How well do first-principles methods describe monoclinic K2TeBr6 (P21/c)?

Volume
- calculated, HSEsol: 33.94 Å³/atom
- calculated, r2SCAN+rVV10: 33.02 Å³/atom
- measured: 33.61 Å³/atom (diffraction)

Band gap
- calculated, DFT-HSE06: 2.76 eV
- calculated, r2SCAN+rVV10: 2.33 eV
- calculated, DD-r2SCANH with spin-orbit coupling: 3.38 eV
- calculated, HSEsol: 2.89 eV
- measured: 2.17 eV (optical gap, optical)